## hexagonal BiTeCl (P6_3mc)
PW91 results
calculated smallest direct gap: 1.192 eV
lab value: band gap 0.77 eV (an absorption edge that doping may raise slightly, at 5 K, by infrared transmission, on thin flakes)

## MgSn3O4 (I4mm)
r2SCAN+D3(BJ) results
hole mass (harmonic mean over directions): 1.461 m_e

## Sn3SiO8 (C2)
SevenNet-0 (machine-learned potential) results
volume: 18.0 Å³ per atom

## rhombohedral In2PSb (R3m), (11-20)-oriented surface, 8.8 Å slab
PBE+D3(BJ) results
ionization potential: 4.83 eV

## perovskite YTiO3, (100)-oriented surface, 11.4 Å slab
SevenNet-0 (machine-learned potential) results
surface energy: 0.97 J/m²

## monoclinic Sn2Ge3Se3Te2 (Cm)
HSE06@PBE results
remark: doubtful: the step to a band edge, which was taken from another method's bands, may not hold here
calculated widest gap near the Fermi level: 0.284 eV
calculated gap between filled and empty levels: 0.284 eV

## tetragonal AgTeSe2 (I4/mmm)
DFT-LDA results
remark: doubtful
density of states within about 0.4 eV of the Fermi level: 0.489 states/eV per atom

## monoclinic In4AlAs2Sb3 (Cm), neutral Al self-interstitial, relative to the pure elements, supercell of 30 atoms
DFT (PBEsol) results
formation energy: 1.58 eV

## trigonal CdSiS3 (P3m1), freestanding sheet, number of layers: 2
PBEsol+D3+SOC results
density of states at the Fermi level: 0.308 states/eV per atom

## trigonal MgCdZnO3 (P3m1), (11-20)-oriented surface, 7.8 Å slab
DFT (PBE) results
electron affinity: 4.73 eV

## InGaPSb (Pmm2), Te substituting for Sb, 12.5% Te
DFT (PBE) results
lattice constant a: 4.306 Å
lattice constant b: 4.298 Å
lattice constant c: 6.129 Å
mean distance from the doped site to its 4 nearest neighbours: 2.837 Å
change in volume per atom: 0.889 %

## zircon-type LuPO4 (I41/amd), (110) surface, 7.2 Å film
r2SCAN meta-GGA results
mean distance to the nearest neighbour: 1.657 Å
distance between the film's outermost nuclei: 6.606 Å
shortest distance between two atoms: 1.527 Å

## monoclinic ScInTa2O8 (P2)
HSE06 hybrid DFT results
calculated band gap: 5.27 eV

## rhombohedral Zn2GaAl3O8 (R-3m), neutral antisite Ga on the Zn sublattice, supercell size: 28 atoms
DFT (PBEsol) results
calculated widest gap near the Fermi level: 3.118 eV
calculated gap between filled and empty levels: 0.000 eV

## trigonal Al2NP (P3m1), (11-20)-oriented surface, 5.2 Å slab
DFT (PBE) results
ionization potential: 5.38 eV

## trigonal Ga2AlP2As (P3m1)
PBE+D3(BJ) results
calculated widest gap near the Fermi level: 1.467 eV
calculated gap between filled and empty levels: 1.467 eV